Simulation summary

With r2SCAN+SOC, we obtain for FeRhSi2 (space group P4/mmm) a magnetization M of 0.3 Bohr magnetons per atom.
Calculations on B2 RuAl (space group Pm-3m) (-3.6% uniaxial strain along [001]) with PBEsol yield a density of states N(E) averaged over approximately EF ± 0.2 eV of 0.749 states/eV per atom, a ⟨vF⟩ of 5.810 10⁵ m/s, an intraband plasma frequency ωp (isotropic average) of 7.988 eV, a Drude ħω_p (ab-plane component) of 7.912 eV, a ħω_p,c of 8.137 eV and an orientation-averaged ρλ product of 5.502 10⁻¹⁶ Ω m².
With optPBE-vdW, we obtain for Y2PdAg (space group P4/mmm) (+2% (110) biaxial strain, out-of-plane dimension fixed) (remark: without LO-TO splitting) a highest Γ-point phonon frequency of 153 1/cm.
With MACE-MPA-0+D3(BJ) (machine-learned potential), we obtain for Ca6SeS4 (space group C2/m) an isotropic shear modulus μ (Hill approximation) of 34.42 GPa, a Young's modulus (Voigt–Reuss–Hill average) of 83.67 GPa, a maximum zone-centre phonon frequency ω_max of the modelled cell of 243.7 1/cm, a formation energy referenced to the C2/m phases of Ca6S5 and Ca6Se5 of 5.158 meV atom⁻¹, a Poisson's ratio (Hill) of 0.215 and a polycrystalline longitudinal sound velocity of 5.894 km/s.
Calculations on ferroelectric LiTaO3 (space group R3c) ((0001) plane strained biaxially by +3%) with r2SCAN yield a calculated lowest direct bandgap of 4.206 eV. Experimentally, unstrained LiTaO3 (R3c) has a smallest direct gap of 4.9 eV (298 K).
With PET-MAD-S 1.6 (machine-learned potential), we obtain for SrPt3Ga2 (space group P6/mmm) (remark: without LO-TO splitting) a highest Γ-point phonon frequency of 238 1/cm.
Calculations on Be4IrIn (space group F-43m) with r2SCAN yield a lowest zone-center optical phonon frequency (negative if imaginary) of 168.9 1/cm, an average κL at 300 K of 10.94 W/m-K and an orientation-averaged phonon thermal conductivity at 300 K for isotopically pure material of 10.98 W/m-K.
Calculations on Cd7STe6 (space group R-3m) with HSE06 yield a calculated band gap Eg of 0.0 eV.
With BLYP, we obtain for PbTiAlSnO6 (space group Pm) (remark: doubtful: the cell and its end members may not have kept one structure) a formation energy referenced to the Amm2 phases of PbTi2SnO6 and PbAl2SnO6 of 50.81 meV atom⁻¹.
With HSE06, we obtain for InAlPSb (space group Pmc21) a maximum zone-centre phonon frequency ω_max of the modelled cell of 429.2 1/cm.
With r2SCAN, we obtain for HfGe3Zr4N2 (space group Fmmm) a lowest zone-center optical phonon frequency (negative if imaginary) of -167.8 1/cm.
Calculations on BaPbGe2O6 (space group Fm-3m) with PBEsol yield a formation energy from the elements of -1.8 eV/atom.
With HISS, we obtain for BiSe2S3F (space group P1) a calculated lowest direct bandgap of 1.117 eV.
With PBEsol, we obtain for CaCuAl (space group P4/nmm) a formation energy from the elements of -0.3 eV/atom.
Calculations on VOCl (space group C2/m) with rVV10 yield an atomic volume of 16 A^3/atom. Experimentally, VOCl (Pmmn) has a volume of 16.44 Å³/atom (diffraction).
Calculations on Mg2SnSiN4 (space group I-42m) (uniaxial strain ε = -4.5% along [100]) with PBEsol yield a static relative permittivity of 10.
Calculations on TiIrAgCu (space group F-43m) with r2SCAN+SOC yield an atomic volume of 15 A^3/atom.
With PBEsol, we obtain for CGeSi4 (space group P3m1) a lowest zone-center optical phonon frequency (negative if imaginary) of 80.91 1/cm.
With vdW-DF3-opt1, we obtain for coesite (SiO2) (space group C2/c) (+1% biaxial strain in the (010) plane) an atomic volume of 12 A^3/atom. In the lab, unstrained SiO2 (C2/c) shows a volume of 12.71 Å³/atom (diffraction).
With r2SCAN, we obtain for Zr2Hf3Ir (space group R-3m) a phonon-limited basal-plane resistivity at 300 K of 62.16 μΩ-cm, a 300 K lattice-scattering resistivity along c of 39.47 μΩ-cm, an e-ph coupling constant of 0.543 and a 300 K electron mean free path of 2.919 nm.
With HSE06, we obtain for BaAlSiN3 (space group P21) a formation energy from the elements of -1.3 eV/atom.
Calculations on Ti2CN4 (space group P-3m1) with r2SCAN yield a formation energy from the elements of -1.1 eV/atom.
With PBEsol, we obtain for In2GaAlP4 (space group Pm) (uniaxial [010] strain of -3%, laterally clamped) a lowest zone-center optical phonon frequency (negative if imaginary) of 46.61 1/cm.
With r2SCAN, we obtain for Y4AsBiSb2 (space group Cmmm) a density of states N(E) averaged over approximately EF ± 0.4 eV of 0.133 states/eV per atom, a maximum zone-centre phonon frequency ω_max of the modelled cell of 190.7 1/cm and a formation energy referenced to the Cmmm phases of Y4AsSb3 and Y4AsBi3 of -6.379 meV atom⁻¹.
Calculations on Sc2GaAlN4 (space group P4/mmm) with r2SCAN yield an electron band mass of 0.31 mₑ.
With PBEsol, we obtain for ZrHfIr6 (space group P4/mmm) an atomic volume of 15 A^3/atom.
With PBEsol, we obtain for B2CTe (space group I-42d) (remark: without LO-TO splitting) a highest Γ-point phonon frequency of 868 1/cm.
Calculations on TaTiRu10 (space group Imm2) with r2SCAN yield an avg. distance from Ti to its 12 NNs of 2.718 angstrom.
Calculations on In2AlGaS4 (space group I-42m) with HSE06 yield a lowest zone-center optical phonon frequency (negative if imaginary) of 45.57 1/cm.
With r2SCAN, we obtain for CrB-type NiB ([010]–[100] shear strain: +4.5%) a lowest zone-center optical phonon frequency (negative if imaginary) of 205.4 1/cm.
With PET-OMAD-S (machine-learned potential), we obtain for HgCuSe2 (space group P3m1) an elastic constant C44 of 10.20 GPa, a Poisson's ratio (Hill) of 0.405, a polycrystalline longitudinal sound velocity of 3.200 km/s, a polycrystalline transverse sound velocity of 1.278 km/s and a θD^el of 150.1 K.
With r2SCAN, we obtain for ZnHfSiO5 (space group C2/c) a lowest zone-center optical phonon frequency (negative if imaginary) of -114.6 1/cm, a mean electronic dielectric constant ε∞ of 3.320 and a directionally averaged long-wavelength refractive index of 1.822.